Simulation summary

ScPtIn [P-62m] by DFT (r2SCAN) → calculated band gap with spin-orbit coupling 0.00 eV
ordered MgSn0.5Si0.5N2 [I-42m], point defect v_Mg[0], Mg-rich by DFT (r2SCAN) → defect formation energy 6.56 eV
ScHf2NiIr2Al3 [Amm2], (010) surface, ending in half a plane of Al over ScNiAl by DFT (r2SCAN) → work function 4.02 eV
ordered CuIn0.5Ga0.5TeSe(11-1) surface [C2], terminated by Cu over Te, from the bulk band edges by hybrid DFT (HSE06) → ionization potential 5.25 eV
SrIrO4(102) surface [Pbcm], terminated by O over O and O by DFT (r2SCAN) → surface energy 0.73 J/m²
CdS (cadmium(II) sulfide) [P6_3mc], point defect Y_Cd, site 2b at 1/3 2/3 0.17 by DD-RSH-CAM → transition level above valence band (+1/0) 2.72 eV, transition level below conduction band (+1/0) 0.03 eV
ordered Sr3BiAs0.5P0.5(10-1) surface [P2_1/c], terminated by 2 Sr over Sr by r2SCAN+rVV10 → filled surface states above valence top 0.15 eV, tensile surface stress averaged over directions 0.1 N/m
MgP2O6 (magnesium metaphosphate) [C2/c], point defect F_O, site 8f at 0.03 0.38 0.4 by hybrid DFT (HSE06) → transition level above valence band (+1/-1) 5.00 eV, transition level below conduction band (+1/-1) 2.74 eV
Bi3B5O12 [Pnma], point defect Pb_Bi, site 4c at 0.04 0.25 0.19, in the growth that favours it most by r2SCAN+rVV10 with HSE06 band edges (remark: further charges may be stable) → formation energy with Fermi level at valence band top (charge +1) 1.52 eV, formation energy with Fermi level at valence band top (charge 0) 1.41 eV, formation energy with Fermi level at valence band top (charge -1) 2.31 eV
YRh4ZnIn2(001) surface [P4/mmm], terminated by a half layer of ZnIn over 2 Rh by DFT (r2SCAN) → surface energy 1.94 J/m²
thiospinel CoRh2S4(100) surface [Fd-3m], terminated by 2 S over 2 Rh by DFT (r2SCAN) → work function 5.47 eV
PtSn4(010) surface [Ccce], terminated by 2 Sn over Pt by DFT (r2SCAN) → work function 4.20 eV [experimental value: PtSn4 (orthorhombic PtSn4, Ccce): work function = 4.7 eV (film, (010) face, photoemission secondary electron cut-off)]
rutile tin(IV) oxide, Ga_Sn–Zn_Sn center by hybrid DFT (HSE06) (remark: the host may rearrange around Ga_Sn–Zn_Sn(-1)) → net spin moment (charge -1) 0 μB
SrBi3(110) surface [Pm-3m], terminated by 2 Bi over SrBi by r2SCAN+rVV10 → work function 4.12 eV
AcCl3 (actinium(III) chloride) [P6_3/m], point defect O_Cl by r2SCAN+rVV10 with HSE06 band edges → unpaired electrons (charge +2) 1, unpaired electrons (charge +1) 0.00, unpaired electrons (charge 0) 1, unpaired electrons (charge -1) 0.00
NbFeAs(001) surface [Pnma], terminated by Fe over As by DFT (r2SCAN) → work function 4.11 eV